Crystal  Symmetry  Case  Functional  Result  observed
cuprite-type Ag2O  Pn-3m  neutral O vacancy, 48-atom cell, O-rich  r²SCAN+D3(BJ)-ATM  formation energy 0.67 eV  -
CaAg  -  (001) film, about 14 Å thick, with Au for the outermost Ag  GGA-PBEsol  work function 3.09 eV  -
wurtzite InP  P63mc  -  PET-OMat-S (machine-learned potential)  volume 26.4 Å³/atom  InP (F-43m): volume = 25.27 Å³/atom (diffraction)
Pb₂NbTiO₆  P4/mmm  vanadium substituting for Ti, substitution level 1/4  LDA  substitution energy 1.85 eV  -